{"compound": "β-CuSe", "method": "PBE+D3(BJ)", "V/N [A^3/atom]": 19.1, "observed": "CuSe (P63/mmc): volume 19.31 Å³/atom (diffraction)"}
{"compound": "TiC (titanium carbide)", "space_group": "P3m1", "method": "DFT-LDA", "V/N [A^3/atom]": 10.7, "observed": "TiC (Fm-3m): volume 10.13 Å³/atom (diffraction)"}
{"compound": "In2Fe2CSe", "space_group": "P4mm", "method": "revTPSS", "remark": "doubtful: it includes the strain energy of another functional's geometry", "formation energy from the elements [eV/atom]": 0.10}
{"compound": "α-Sn", "space_group": "Fd-3m", "system": "(001) biaxial strain, ε = +0.5%", "method": "LAK", "V/N [A^3/atom]": 38.3, "observed": "unstrained Sn (Fd-3m): volume 34.19 Å³/atom (diffraction)"}